Computed values

At the r²SCAN+rVV10 level, a neutral Mg vacancy in Mg2SeTe (space group R-3m) (52-atom cell) shows a computed maximum bandgap in the neighbourhood of the Fermi energy of 1.094 eV and a computed ε(lowest unoccupied) − ε(highest occupied) of 0.000 eV.
According to r²SCAN+rVV10, barium manganite (space group R3m) has a computed maximum bandgap in the neighbourhood of the Fermi energy of 2.275 eV and a computed ε(lowest unoccupied) − ε(highest occupied) of 2.275 eV.
At the DFT-HSE06 level, the point defect Ge_N (site 2 of 2) in iridium pernitride (space group P21/c) (1/32 substitution) shows a computed maximum bandgap in the neighbourhood of the Fermi energy of 0.633 eV and a computed ε(lowest unoccupied) − ε(highest occupied) of 0.000 eV.
According to r²SCAN0, the point defect v_Os^{×} in OsRb2O2F4 (space group C2/m) (36-atom host supercell) has a computed maximum bandgap in the neighbourhood of the Fermi energy of 1.481 eV, a computed ε(lowest unoccupied) − ε(highest occupied) of 0.000 eV and a maximum spin magnetic moment on a single atom of 0.363 μ_B.
According to HSE12s, the point defect v_Cl^{×} in rubidium lithium yttrium chloride (RbLi2YCl6) (space group R-3) (40-atom host supercell) has a computed maximum bandgap in the neighbourhood of the Fermi energy of 4.988 eV, a computed ε(lowest unoccupied) − ε(highest occupied) of 1.304 eV, a net spin magnetic moment per cell of 1 μ_B and a maximum spin magnetic moment on a single atom of 0.145 μ_B.
At the DFT-HSE06 level, WMo2Te6 (space group P-6m2) shows a computed maximum bandgap in the neighbourhood of the Fermi energy of 1.236 eV and a computed ε(lowest unoccupied) − ε(highest occupied) of 1.236 eV.
At the GW (G0W0@r²SCAN) level, Bi substituting for Se in LaAgSeTe (space group R-3m) (1 in 8) shows a computed maximum bandgap in the neighbourhood of the Fermi energy of 0.636 eV.
At the DFT-HSE06 level, the point defect Sc_Mg (site 2 of 2) in magnesium bismuth oxide (MgBiO3) (space group R3) (1/8 substitution) (remark: doubtful) shows a computed maximum bandgap in the neighbourhood of the Fermi energy of 1.689 eV.
In the lab, Ga0.25Al0.75N (alloy, wurtzite, P63mc) shows a band gap of 5.25 eV (film, 300 K, deep-UV photoluminescence). According to DFT-HSE06, ordered Ga0.25Al0.75N (space group P-1) has a computed maximum bandgap in the neighbourhood of the Fermi energy of 4.546 eV and a computed ε(lowest unoccupied) − ε(highest occupied) of 4.546 eV.
At the DFT-HSE06 level, F substituting for O (site 3 of 4) in BaSc2HfO6 (space group Pmc21) (4.17% F) shows a computed maximum bandgap in the neighbourhood of the Fermi energy of 5.120 eV and a computed ε(lowest unoccupied) − ε(highest occupied) of 0.000 eV.
At the DFT-r2SCAN level, the point defect Xe_i^{×} in monoclinic YKRb2F6 (40-atom host supercell) shows a computed maximum bandgap in the neighbourhood of the Fermi energy of 6.931 eV and a computed ε(lowest unoccupied) − ε(highest occupied) of 6.931 eV.
At the DFT-HSE06 level, the point defect Ge_Ga (site 5 of 6) in gallium aluminum nitride (Ga6AlN7) (space group R3m) (16.7% Ge substitution) (remark: doubtful) shows a computed maximum bandgap in the neighbourhood of the Fermi energy of 1.384 eV.